| Formula | Symmetry | System | experiment | Functional | Remark | Computed energy gap [eV] |
|---|---|---|---|---|---|---|
| Zr4Pt4SnGeSi2 | Pm | +2.4% uniaxial strain along [001] | - | GGA-PBEsol | - | 1.06 |
| Ba3In2As2P2 | Cm | -0.75% biaxial strain in the (001) plane | - | evGW@r2SCAN | - | 0.75 |
| Pu2Co | P-62m | +2.4% biaxial strain in the (0001) plane | - | r²SCAN | doubtful: it relaxed to a cell whose proportions differ from the given one's by over 8% | 0.00 |
| Pb4As2O | I4mm | on the lattice of Ba4As2O | - | r²SCAN | - | 0.48 |
| Ga2SiO5 | Pnma, No. 62 | at 3 GPa | - | GGA-PBEsol | - | 3.52 |
| LiHg2InSe2S2 | P-4 | +2% biaxial strain in the (001) plane | - | PBEsol+D3 | - | 0.56 |
| Cd3ZnSe4 | P-43m, No. 215 | - | - | GW (G₀W₀@HSE06) | - | 1.97 |
| Hf2ZrO | Cc, No. 9 | +1% biaxial strain in the (001) plane, other dimensions held | - | GGA-PBEsol | - | 0.00 |
| C4H10N12O8 | C2/c, No. 15 | - | - | GW (G₀W₀@r2SCAN) | - | 6.13 |
| chalcopyrite ZnSnAs2 | - | +1.5% biaxial strain in the (001) plane | unstrained ZnSnAs2 (I-42d): band gap 0.7 eV (polycrystal, thermal gap from Arrhenius slope of high-temperature conductivity) | HSEsol | - | 0.42 |
| Pd5CuAg4 | P4/mmm, No. 123 | - | - | r²SCAN | - | 0.00 |
| Co3Ni3Ge2Si4 | Pm, No. 6 | +1.12% shear strain between [100] and [010] | - | GGA-PBEsol | - | 0.00 |
| Sn3STe2 | Cm | - | - | HISS | - | 0.60 |
| Ga5As2P3 | I-4m2, No. 119 | - | GaAs0.4P0.6 (alloy, F-43m): band gap 2.1 eV (300 K) | HSE | - | 2.09 |
| AgSe | I4/m, No. 87 | +1.2% uniaxial strain along [001] | - | TASK | - | 0.00 |
| layered LiTiS2 | P-3m1 | - | - | HSE | - | 0.00 |